Computed values

rhombohedral Zn5STe4 [R3m]
functional: DFT-PBEsol
atomic volume: 26.2 A^3/atom

hexagonal V2SrBaO6 [P63/mmc]
functional: PBE+U
net magnetic moment μ: 0.00 μ_B/atom

langasite-type Sr3Ga3Si2TaO14
functional: SevenNet-l3i5+D3(BJ) (machine-learned potential)
K0: 100 GPa

WSSe [P-3m1], P-3m1 order with 14% unlike pairs
functional: PET-OMat-S+D3(BJ) (machine-learned potential)
relative energy vs. P-6m2 ordering: -4.998 meV per atom

monoclinic AlGa5N6 [Cm]
functional: DFT-PBE
atomic volume: 11.6 A^3/atom

ZnHgSeTe [R3m]
functional: DFT-PBEsol
mass density: 6.921 g cm⁻³
average nearest-neighbor distance: 2.593 Å
lattice constant a: 4.291 Å
unit-cell parameter c: 21.33 Å
average of the 4 shortest interatomic distances from the Zn site: 2.576 Å

orthorhombic Nb2TaCN2 [Immm], +0.5% [010] uniaxial strain
functional: PET-OMAD-S (machine-learned potential)
E_strain: 0.458 meV per atom
uniaxial stress (+ tensile, − compressive): 2.827 GPa

MnP-type FeAs, -1.6% isotropic strain within the (001) plane
functional: DFT-PBEsol
theoretical band gap Eg: 0.00 eV
lab value: unstrained FeAs (Pnma): band gap 0 eV (metallic, no gap)

rhombohedral Mn3CoLi2O8 [R3m], +0.5% isotropic strain within the (0001) plane
functional: DFT-PBEsol
largest on-site spin moment: 2.389 μB
E_strain: 0.457 meV per atom
mean biaxial stress (tension positive): 1.539 GPa

trigonal AlGaInAs3 [P3m1]
functional: GFN1-xTB (tight binding)
atomic volume: 23.9 A^3/atom

monoclinic SnGe3Si2N8 [Pm]
functional: DFT (LDA)
theoretical band gap Eg: 2.43 eV

GdAu2 [P6/mmm], at 3 GPa
functional: rSCAN
DOS within ~0.2 eV of EF: 0.624 states/eV per atom
spin polarization near the Fermi level: -7.27 %
largest on-site spin moment: 6.889 μB

tetragonal Nb5Ge3 [I4/mcm]
functional: DFT-PBEsol
DOS within ~0.4 eV of EF: 0.556 states/eV per atom

NaLaVO4 [I4mm], +5.4% shear strain between [001] and [100]
functional: vdW-DF-C09
DOS within ~0.2 eV of EF: 0.494 states/eV per atom
spin polarization near the Fermi level: 86.23 %
largest on-site spin moment: 0.660 μB

monoclinic Ga2AsP [Cm], +2% [001] uniaxial strain
functional: DFT-PBEsol
longest center-to-vertex distance in the P coordination polyhedron: 2.401 Å
average lateral strain: -0.311 %

monoclinic Ge2Bi2Te5 [Cm], +1% isotropic strain within the (010) plane
functional: DFT-PBE
theoretical band gap Eg: 0.24 eV

tetragonal NbScO4 [P-4m2], P = 4 GPa
functional: GLLB-SC
remark: doubtful
electron band mass: 0.93 m₀

Nb3AsP2 [Cm], Cm order with 42% unlike pairs
functional: DFT-PBE
atomic volume: 16.5 A^3/atom

tetragonal Ga2FeTe4 [P-42m]
functional: HSEsol
remark: not the ground state
net magnetic moment μ: 0.57 μ_B/atom

tetragonal Co2LaYSi2 [P4mm], P = 2 GPa
functional: PET-OMat-S (machine-learned potential)
atomic volume: 18.2 A^3/atom

monoclinic Ge3Si [C2/m], -0.8% isotropic strain within the (100) plane
functional: GFN1-xTB (tight binding)
atomic volume: 23.5 A^3/atom

monoclinic HfGeSi4O12 [C2], P = 9 GPa
functional: DFT-PBEsol
cell parameter along the b axis: 4.615 Å
unit-cell parameter c: 10.75 Å
mass density: 4.743 g cm⁻³
average nearest-neighbor distance: 1.652 Å
minimum first-shell coordination distance d_min of O: 1.611 Å
change in cell volume: -23.39 %

BaNiF4 [Cmc21]
functional: DFT (r2SCAN)
largest on-site spin moment: 1.740 μB
lab value: ordered moment 2 μB (for Ni, roughly, at 4.2 K, by neutron diffraction, on a powder)

trigonal SbI3 [P-31m]
functional: rev-vdW-DF2
ΔHf: -0.67 eV per atom
lab value: SbI3 (R-3): formation enthalpy -100.4 kJ/mol (298 K)

KFe2Se3 [Cmcm]
functional: AM05
DOS within ~0.4 eV of EF: 0.771 states/eV per atom
spin polarization near the Fermi level: 14.08 %
largest on-site spin moment: 2.513 μB
lab value: ordered moment 2.1 μB (for Fe, 5 K, neutron powder diffraction)

cubic AuLi3 [Fm-3m]
functional: PBE+D3(BJ)
DOS within ~0.2 eV of EF: 0.327 states/eV per atom
mean magnitude of the group velocity on the Fermi surface: 7.195 10⁵ m/s

monoclinic Pb2TeSeO6 [Pm], -2% [010] uniaxial strain
functional: PBE0@PBE
theoretical band gap Eg: 4.25 eV

CuAu-ordered GaInSb2 [P-4m2]
functional: DFT-PBEsol
remark: without LO-TO splitting
highest phonon wavenumber at q = 0 (without LO–TO splitting): 200 cm⁻¹

2H-SiGe
functional: GFN1-xTB (tight binding)
longitudinal wave velocity of the polycrystalline aggregate: 5.913 km/s
speed of sound (shear waves, polycrystal): 3.244 km/s
Debye temperature derived from elastic moduli: 377.7 K

gray antimony (Sb), +6.75% [0001]/[1-100] shear strain
functional: DFT-PBEsol
average nearest-neighbor distance: 2.909 Å
minimum first-shell coordination distance d_min of Sb: 2.909 Å
longest center-to-vertex distance in the Sb coordination polyhedron: 3.502 Å

Sc6GaN7 [C2/m]
functional: DFT-PBEsol
mass density: 4.751 g cm⁻³
average nearest-neighbor distance: 2.204 Å
lattice constant a: 13.73 Å
cell parameter along the b axis: 3.139 Å
unit-cell parameter c: 7.673 Å
∠(a, c) of the conventional cell: 112.4 degrees

chalcopyrite CuGaSe2 [I-42d], +1.5% biaxial strain in the (001) plane, other dimensions held
functional: MACE-MPA-0+D3(BJ) (machine-learned potential)
E_strain: 4.243 meV per atom
mean biaxial stress (tension positive): 2.011 GPa